DFT results

[HSE06 hybrid DFT] Sb2SeS2 (space group Pnma): computed energy band gap = 0.73 eV; vs observed: Sb2SeS2 (alloy, Pnma): band gap = 1.42 eV (film, optical transmission)
[r2SCAN meta-GGA] strontium lanthanum boride SrLa2B18 (space group No. 123): computed energy band gap = 0.00 eV
[HSE06 hybrid DFT] TlGdP2S6 (space group No. 4): computed energy band gap = 2.64 eV
[HSE06 hybrid DFT] SrReO3 (space group C2/m): computed energy band gap = 1.84 eV
[HSE06 hybrid DFT] zinc aluminum selenide Zn3Al2Se6 (space group No. 146): computed energy band gap = 2.84 eV
[HSE06 hybrid DFT] cesium chromium tin bromide CsCrSn2Br8 (space group No. 2): computed energy band gap = 2.31 eV
[HSE06 hybrid DFT] RbMgVO4 (space group F-43m): computed energy band gap = 5.29 eV
[HSE06 hybrid DFT] β-tricalcium dinitride: computed energy band gap = 1.72 eV; vs observed: Ca3N2 (α, anti-bixbyite, Ia-3): band gap = 1.55 eV
[r2SCAN meta-GGA] SrY2PtO5 (space group P4/mbm): computed energy band gap = 3.20 eV
[HSE06 hybrid DFT] magnesium nickel oxide MgNi4O8 (space group No. 166): computed energy band gap = 1.94 eV
[r2SCAN meta-GGA] intermetallic CrMnZn2 (space group No. 6): computed energy band gap = 0.00 eV
[HSE06 hybrid DFT] Cs2Pd(CO3)2 (space group No. 12): computed energy band gap = 2.75 eV
[HSE06 hybrid DFT] palladium zirconium selenide PdZrSe2 (space group No. 14): computed energy band gap = 0.66 eV
[r2SCAN meta-GGA] intermetallic Ni3Pt4Al (space group No. 139): computed energy band gap = 0.00 eV
[HSE06 hybrid DFT] actinium magnesium silver phosphide AcMgAgP2 (space group No. 156): computed energy band gap = 1.37 eV
[r2SCAN meta-GGA] cesium uranium osmium oxide CsUOsO6 (space group No. 74): computed energy band gap = 0.55 eV
[HSE06 hybrid DFT] Cs2ThBr4F2 (space group C2/m): computed energy band gap = 5.32 eV
[HSE06 hybrid DFT] Rb(NH3)2I (space group C2/c): computed energy band gap = 4.77 eV
[r2SCAN meta-GGA] RbRh(SeO4)2 (space group No. 148): computed energy band gap = 2.23 eV
[HSE06 hybrid DFT] CsLiCdP2O7 (space group Pmc21): computed energy band gap = 5.63 eV
[HSE06 hybrid DFT] ordered Cs0.25Na0.75Li3GeO4 (space group No. 87): computed energy band gap = 5.78 eV
[HSE06 hybrid DFT] barium strontium arsenide BaSr8As6 (space group No. 148): computed energy band gap = 1.33 eV
[r2SCAN meta-GGA] intermetallic LaNi2Al9 (space group No. 191): computed energy band gap = 0.00 eV
[r2SCAN meta-GGA] Pa5PuN6 (space group C2/m): computed energy band gap = 0.00 eV
[r2SCAN meta-GGA] intermetallic La3Cu9Ga2 (space group No. 71): computed energy band gap = 0.00 eV
[HSE06 hybrid DFT] barium copper hafnium sulfide Ba2Cu2HfS5 (space group No. 12): computed energy band gap = 1.07 eV
[HSE06 hybrid DFT] NiNTe (space group No. 71): computed energy band gap = 0.00 eV
[HSE06 hybrid DFT] K2Tl2CdCl6 (space group C2/m): computed energy band gap = 4.45 eV
[HSE06 hybrid DFT] calcium cerium vanadium oxide CaCe3V4O16 (space group No. 115): computed energy band gap = 0.00 eV
[HSE06 hybrid DFT] cesium hexachlorotitanate(III) (space group No. 15): computed energy band gap = 2.82 eV
[HSE06 hybrid DFT] Cs2SrNb2O7 (space group C2/m): computed energy band gap = 3.11 eV
[r2SCAN meta-GGA] Ca4ZnIn3 (space group P4/mmm): computed energy band gap = 0.00 eV